Simulation summary

At the r²SCAN level, HfO<sub>4</sub>Pt [#109] (remark: without LO-TO splitting) shows a highest zone-center phonon of 784 cm⁻¹.
At the r²SCAN level, cadmium(II) oxide [#87] (remark: without LO-TO splitting) shows a highest zone-center phonon of 555 cm⁻¹. In experiments on CdO (rocksalt, Fm-3m), the highest zone-centre phonon is 262 cm⁻¹ (infrared measurements).
At the r2SCAN+D3(BJ) level, AlGaS<sub>6</sub>Sb<sub>2</sub> [#160] (remark: without LO-TO splitting) shows a highest zone-center phonon of 394 cm⁻¹.
At the PBEsol level, AgSnZnZr [#47] (remark: without LO-TO splitting) shows a highest zone-center phonon of 225 cm⁻¹.